Simulation summary

Crystal	Symmetry	System	Functional	Average volume per atom [Å^3/atom]	experiment
Rb2TaNbO6	R3m	-	DFT-LDA	12.7	-
In3Al2GaSb6	P31m	-0.75% biaxial strain in the (0001) plane	r2SCAN meta-GGA	31.8	-
MgLaNi2P2	P-3m1	-	HSEsol	15.4	-
ZnHOF	R3m	started as R3m	DFT-LDA	9.6	ZnHOF (Pnma): volume = 9.38 Å³/atom (diffraction)
Na2Zn2PAs	P-6m2	-	DFT (PBEsol)	20.6	-
CaPdZnGe	R3m	-	PET-MAD-S 1.6 (machine-learned potential)	20.6	-
Ta4NiCo	I422	-	HSE06 hybrid DFT	15.3	-
BaFeRhP2	I-4m2	-	r2SCAN meta-GGA	18.9	-
Sr2SiF8	C2/m	+1% uniaxial strain along [001]	HSE06 hybrid DFT	14.4	-
K3F2Cl	P-3m1	-	WC	22.2	-
TiPtHg	P4/nmm	-	SG4	17.3	-
CoPdNi2	R3m	-1.2% biaxial strain in the (0001) plane	HSE06 hybrid DFT	12.9	-
CaVZnF6	P312	-	MACE-MPA-0+D3(BJ) (machine-learned potential)	13.6	-
Pb6S3Se2Te	C2/m	-	DFT (PBEsol)	27.8	-
indium(III) nitride	F-43m	-	r2SCAN meta-GGA	15.7	InN (P63mc): volume = 15.39 Å³/atom (diffraction)
c-boron nitride	-	-2.4% uniaxial strain along [001]	DFT (PBEsol)	5.8	unstrained BN (F-43m): volume = 5.91 Å³/atom (diffraction)
lithium aluminum disulfide	P-4m2	-	PBEsol+D3(BJ)	18.8	-
HfZrCB	P4/mmm	-	DFT (PBEsol)	13.2	-
K2Li2SeTe	P4mm	-	PET-OMat-S (machine-learned potential)	27.7	-
sodium cyanide	Cc	-	PET-OMat-S (machine-learned potential)	16.9	-
WRh3	P63/mmc	-	HSE06 hybrid DFT	13.8	volume = 14.00 Å³/atom (diffraction)
W3Ta	R-3m	-	HISS	16.1	-
AuSnSb	F-43m	-	PBEsol+D3	24.8	-
Sr3VAsO8	R3m	-	HISS	13.8	-